Computed values

Ba$_{2}$HgS$_{5}$ (Pnma) was studied in HSE06, where its calculated least direct gap equals 2.72 eV.
Re$_{2}$O$_{7}$ (P2$_{1}$2$_{1}$2$_{1}$) was studied in PBE0 (remark: it relaxed far from the starting structure), where its calculated least direct gap equals 5.16 eV.
Within vdW-DF-cx, scheelite-type BaWO4 (I41/a) is found to have a calculated least direct gap of 4.73 eV.
Within HSE06+D3, antifluorite Na$_{2}$S is found to have a calculated least direct gap of 3.80 eV.
RuSe$_{2}$ (Pa$\bar{3}$) (structure from r2SCAN relaxation) was studied in DD-RSH-CAM with spin-orbit coupling, where its calculated least direct gap equals 1.27 eV.
monoclinic Li$_{2}$CO$_{3}$ was studied in MS2, where its calculated least direct gap equals 5.88 eV. Measurements on it find an optical gap of 7.5 eV (roughly, between 7.1 and 7.6 eV by the onset's assumed shape, at 295 K, by reflection electron energy loss spectroscopy).
Within r2SCAN0, trigonal Te (P3121) (on the r2SCAN+rVV10 structure) is found to have a calculated least direct gap of 1.32 eV. As measured, it has a band gap of 0.34 eV (crystalline Te).
Na$_{2}$Ti$_{3}$O$_{7}$ (P2$_{1}$/m) was studied in BLYP, where its calculated least direct gap equals 2.98 eV. When it is measured, the optical gap is 3.7 eV (pristine, undoped, UV-vis diffuse reflectance).
Cs$_{3}$Bi$_{2}$I$_{6}$Cl$_{3}$ (P$\bar{3}$m1) (structure from r2SCAN with the rVV10 vdW correction) was studied in G₀W₀@r2SCAN, where its calculated least direct gap equals 3.52 eV. In the lab, it shows an optical gap of 2.07 eV.
Sc$_{3}$CrO$_{6}$ (R$\bar{3}$) was studied in r2SCAN+D3, where its calculated least direct gap equals 3.06 eV.
Within HSE06, K$_{3}$Cu$_{3}$Th$_{2}$S$_{7}$ (Cmcm) (structure from r2SCAN relaxation) is found to have a calculated least direct gap of 2.32 eV. Measurements on K3Cu3Th2S7 (Cmcm) find an optical gap of 2.49 eV (at an unstated temperature, by optical spectroscopy).
Within optB86b-vdW, Tl$_{2}$TeI$_{6}$ (P2$_{1}$/c) is found to have a calculated least direct gap of 1.53 eV. As measured, it has an optical gap of 1.47 eV (optical).
Within PBE0, FePS$_{3}$ (C2/m) (structure from r2SCAN with the rVV10 vdW correction) is found to have a calculated least direct gap of 3.45 eV.
Within PBE0, RbY(TeO$_{3}$)$_{2}$ (Pnma) (structure from r2SCAN relaxation) is found to have a calculated least direct gap of 5.03 eV.
Within r2SCAN0, Pb$_{3}$BiV$_{3}$O$_{12}$ (Cc) is found to have a calculated least direct gap of 4.93 eV.
Within revTPSS, MnPSe$_{3}$ (R$\bar{3}$) (remark: it relaxed far from the starting structure) is found to have a calculated least direct gap of 1.27 eV. Measurements on it find a band gap of 2.29 eV (295 K, optical transmission).
Within revTPSS, ReCl$_{3}$ (R$\bar{3}$m) (remark: it relaxed far from the starting structure) is found to have a calculated least direct gap of 1.27 eV.
Within CAM-B3LYP, In4Te3 (Pnnm) (on the r2SCAN+rVV10 structure) is found to have a calculated least direct gap of 2.52 eV. Measurements on In4Te3 (Pnnm) find a band gap of 0.48 eV.
Within HISS, monoclinic La$_{2}$Ti$_{2}$O$_{7}$ (structure from r2SCAN relaxation) is found to have a calculated least direct gap of 5.25 eV. In experiments on it, the band gap is 3.8 eV (monoclinic perovskite).
alpha-Dy$_{2}$S$_{3}$ was studied in PBE0 (remark: 4f levels left out), where its calculated least direct gap equals 2.18 eV. In the lab, Dy2S3 (Pnma) shows a band gap of 1.77 eV (orthorhombic).
BiPS$_{4}$ (Ibca) (structure from r2SCAN with the rVV10 vdW correction) was studied in G₀W₀@PBE, where its calculated least direct gap equals 2.34 eV.
Within HSEsol, NaMgF3 (Pnma) is found to have a calculated least direct gap of 9.35 eV.
Within HSE06, CsYHgSe$_{3}$ (Cmcm) (structure from r2SCAN with the rVV10 vdW correction) is found to have a calculated least direct gap of 2.36 eV. Measurements on it find an optical gap of 2.54 eV (orthorhombic, single crystal, (001) face).
LiGaSe$_{2}$ (Pna2$_{1}$) (structure from r2SCAN relaxation) was studied in CAM-B3LYP, where its calculated least direct gap equals 5.75 eV. When it is measured, the band gap is 3.3 eV (powder, diffuse reflectance).